crystal; functional; unit-cell edge length a [angstrom]; lattice constant c [angstrom]; D_calc [g/cm³]; mean distance to the closest neighbouring atom [angstrom]; distance from silicon to the closest atom in its first coordination shell [angstrom]; longest Si bond length in the first coordination shell [angstrom]; experimental value
trigonal BaSi2; DFT-PBE; 4.069; 5.343; 4.194; 2.734; 2.447; 2.447; a = 4.065, c = 5.347 Å (polycrystal, powder XRD), density = 4.26 g/cm³ (high-pressure form, EuGe2 type)